Simulation summary

MgMnCo2 (#123), biaxially strained by -0.75% in the (001) plane; PBEsol; atomic volume: 11.9 Å³ per atom
Hf3ZrSn2 (P-4m2); HSE06; atomic volume: 22.5 Å³ per atom
LaPdAl (P-6m2); PBEsol; atomic volume: 22.7 Å³ per atom
BaZnOS (P63mc); PBEsol; atomic volume: 20.8 Å³ per atom; vs experimental value: BaZnOS (Cmcm): volume = 19.47 Å³/atom (240 K, diffraction)